First-principles data

Experiment gives Au (Fm-3m) a volume of 16.88 Å³/atom (293 K, diffraction). DFT-PBE gives 4H-gold in P63/mmc, No. 194 a volume of 18.2 Å³ per atom.

DFT-r2SCAN predicts that In2SbP in P-4m2, No. 115 has a volume of 30.2 Å³ per atom.